First-principles data

- Mg₃O₈P₂-III: hybrid DFT (HSE06) calculated direct gap Eg^dir 7.08 eV
- Al₂MgS₄ (R-3m, rhombohedral): hybrid DFT (HSE06) calculated direct gap Eg^dir 3.10 eV [experimental value: Al2MgS4 (Pnma): band gap = 4.33 eV (single crystal, 13 K, optical absorption)]
- Ga₄In₂O₉ (P-3c1, trigonal): hybrid DFT (HSE06) calculated direct gap Eg^dir 3.78 eV, calculated band gap with SOC 3.71 eV
- AgAlSe₄Sn (I-4, tetragonal): hybrid DFT (HSE06) calculated direct gap Eg^dir 2.09 eV, calculated band gap with SOC 1.97 eV [experimental value: AgAlSe4Sn (tetragonal): band gap = 1.85 eV]
- ordered CdSe₀.₂₅S₀.₇₅ (Pmn2₁, orthorhombic): hybrid DFT (HSE06) calculated direct gap Eg^dir 2.04 eV
- orthorhombic InLiS₂: hybrid DFT (HSE06) calculated direct gap Eg^dir 3.36 eV, calculated band gap with SOC 3.33 eV [experimental value: band gap = 3.59 eV (298 K)]
- AgNbRb₂S₄ (Fddd, orthorhombic): hybrid DFT (HSE06) calculated direct gap Eg^dir 3.15 eV
- O₂RbSc (P6₃/mmc, hexagonal): hybrid DFT (HSE06) calculated direct gap Eg^dir 5.55 eV, calculated band gap with SOC 5.08 eV, crystal density 4.61 g/cc, ΔE vs. competing phases 15 meV per atom
- mazorite (Ba₃O₈P₂): hybrid DFT (HSE06) calculated direct gap Eg^dir 7.03 eV, calculated band gap with SOC 6.98 eV
- As₂Ga₂Sr (R-3m, rhombohedral): hybrid DFT (HSE06) calculated direct gap Eg^dir 0.20 eV
- MgSe₃Zn₂ (Cc, monoclinic): hybrid DFT (HSE06) calculated direct gap Eg^dir 2.79 eV, calculated band gap with SOC 2.66 eV
- alpha-O₃SiSr: hybrid DFT (HSE06) calculated direct gap Eg^dir 6.47 eV, calculated band gap with SOC 6.40 eV, crystal density 3.63 g/cc, ΔE vs. competing phases -67 meV per atom [experimental value: density = 3.65 g/cm³ (monoclinic)]